{"compound": "pyrite-type OsSe₂", "method": "DFT-PBEsol", "bulk modulus [GPa]": 182}
{"compound": "CuAu-ordered In₀.₅Ga₀.₅P", "space_group": "P4̄m2", "method": "DFT-PBEsol", "bulk modulus [GPa]": 75}
{"compound": "rocksalt BaS", "space_group": "Fm3̄m", "measured": "bulk modulus = 55.1 GPa (powder, isothermal, pressure derivative assumed 5.5, static compression)", "method": "DFT-PBE", "bulk modulus [GPa]": 42}
{"compound": "zinc-blende GaSb", "space_group": "F-43m", "measured": "bulk modulus = 56 GPa (zincblende)", "method": "DFT-PBEsol", "bulk modulus [GPa]": 50}
{"compound": "diamond-cubic Ge", "space_group": "Fd-3m", "measured": "bulk modulus = 77.2 GPa", "method": "DFT-PBEsol", "bulk modulus [GPa]": 68}
{"compound": "ordered Ga₀.₅Al₀.₅P", "space_group": "P4̄m2", "system": "biaxial ε∥ = +2%, (001) plane", "method": "DFT-PBEsol", "bulk modulus [GPa]": 79}
{"compound": "Ag2AlInTe4", "space_group": "I-4", "method": "DFT (LDA)", "bulk modulus [GPa]": 53}
{"compound": "cubic KTaO₃", "system": "at 4 GPa", "measured": "KTaO3 (Pm-3m) at ambient pressure: bulk modulus = 230 GPa", "method": "DFT-PBEsol", "bulk modulus [GPa]": 222}
{"compound": "MoTaW₂", "space_group": "P4/mmm", "method": "EAM (force field)", "bulk modulus [GPa]": 265}
{"compound": "ordered ZnS₀.₅Se₀.₅", "space_group": "P3m1", "system": "biaxial ε∥ = -0.5%, (0001) plane", "method": "DFT-PBEsol", "bulk modulus [GPa]": 74}
{"compound": "rhombohedral GeTe", "system": "biaxial ε∥ = +1%, (112̄0) plane", "measured": "unstrained GeTe (R3m): bulk modulus = 35 GPa (synchrotron powder XRD in a diamond anvil cell)", "method": "DFT-PBEsol", "bulk modulus [GPa]": 40}
{"compound": "NiAgCu₂", "space_group": "I4/mmm", "method": "MACE-MPA-0 (machine-learned potential)", "bulk modulus [GPa]": 130}
{"compound": "Al₃Pb", "space_group": "Pm3̄m", "method": "EAM (force field)", "bulk modulus [GPa]": 56}
{"compound": "LiBaSb", "space_group": "P63/mmc", "method": "DFT-PBEsol", "bulk modulus [GPa]": 33}
{"compound": "YZr₃B₈", "space_group": "P6/mmm", "method": "PET-OMAD-S (machine-learned potential)", "bulk modulus [GPa]": 211}
{"compound": "InPS₄", "space_group": "I4̄", "method": "PET-OMat-S+D3(BJ) (machine-learned potential)", "bulk modulus [GPa]": 23}
{"compound": "TaRuAl₂", "space_group": "I4̄m2", "method": "DFT-PBEsol", "bulk modulus [GPa]": 189}
{"compound": "InB₂N₂P", "space_group": "I4̄m2", "method": "DFT-PBEsol", "bulk modulus [GPa]": 189}
{"compound": "AlBNSb", "space_group": "R3m", "method": "DFT (LDA)", "bulk modulus [GPa]": 121}
{"compound": "cubic BAs", "system": "biaxial ε∥ = -0.8%, (111) plane", "measured": "unstrained BAs (cubic, F-43m): bulk modulus = 148 GPa", "method": "DFT-PBEsol", "bulk modulus [GPa]": 149}
{"compound": "sellaite (MgF₂)", "measured": "bulk modulus = 101.32 GPa (tetragonal)", "method": "DFT-PBEsol", "bulk modulus [GPa]": 98}
{"compound": "TlInS₂-II", "method": "PET-OMAD-S (machine-learned potential)", "bulk modulus [GPa]": 53}
{"compound": "CdGeN₂", "space_group": "R3̄m", "method": "DFT-PBEsol", "bulk modulus [GPa]": 189}
{"compound": "Al₃P₂As", "space_group": "P3m1", "method": "DFT-PBE", "bulk modulus [GPa]": 77}